According to Stillinger-Weber (force field), the (100) surface of HgZn2Te3 (I-4m2) (8.8 Å film) has a surface energy of 0.60 J m⁻². According to MS1, a substitutional nitrogen impurity at the carbon site in Y6In2C (Fm-3m, cubic) (1-in-4 replacement) has a density of states within about 0.4 eV of the Fermi energy of 0.708 states/eV per atom. At the LDA level, Re substituting for Nb in LaNbO4 (I41/a) (1 in 8) (remark: doubtful: it includes the strain energy of another functional's geometry) shows a substitution energy of 5.57 eV. At the r2SCAN level, Al3P2Sb (Imm2, orthorhombic) shows an E_form of -0.54 eV per atom. As measured, undoped LaMnO3 (orthorhombic perovskite, Pnma) has a band gap of 1.3 eV. At the LC-ωPBE level, a substitutional cadmium impurity at the manganese site in lanthanum manganite (Pnma, orthorhombic) (1-in-8 replacement) (remark: doubtful) shows a calculated widest band gap in the vicinity of the Fermi level of 6.712 eV. According to HSE06, a substitutional mercury impurity at the gallium site (site 3 of 3) in YCu6Ga6 (C2/m, monoclinic) (1-in-12 replacement) has a substitution energy of 0.72 eV. At the SevenNet-l3i5 (machine-learned potential) level, a substitutional bismuth impurity at the molybdenum site in ordered Mo0.5W0.5STe (P-6m2, hexagonal) (1-in-4 replacement) (remark: doubtful: it includes the strain energy of another functional's geometry) shows a substitution energy of 2.96 eV. According to r2SCAN+SOC, a substitutional cadmium impurity at the magnesium site (next to 3 Mg, 3 Pd and 1 Zn) in Mg6Pd2Zn (P-3m1, trigonal) (1-in-24 replacement) (remark: doubtful: it includes the strain energy of another functional's geometry) has a substitution energy of 0.08 eV. According to MACE-MPA-0 (machine-learned potential), a neutral arsenic monovacancy (4-fold site) in Ca3Cu2Mn2As4 (P-3m1, trigonal) (supercell size: 33 atoms, reference: pure elements) has a formation energy E_f of 3.22 eV. According to HSE06, the (100) surface of MgTaRh2 (I4/mmm) (4.2 Å film) has a density of states within about 0.2 eV of the Fermi energy of 0.613 states/eV per atom. At the LDA level, Fe2Co2PtNi (P-3m1, trigonal) shows a magnetic moment of 1.64 μB/atom. According to PBEsol, the (11-20) surface of Mg2CdHgTe4 (P3m1) (9.2 Å film) has a surface energy of 0.25 J m⁻².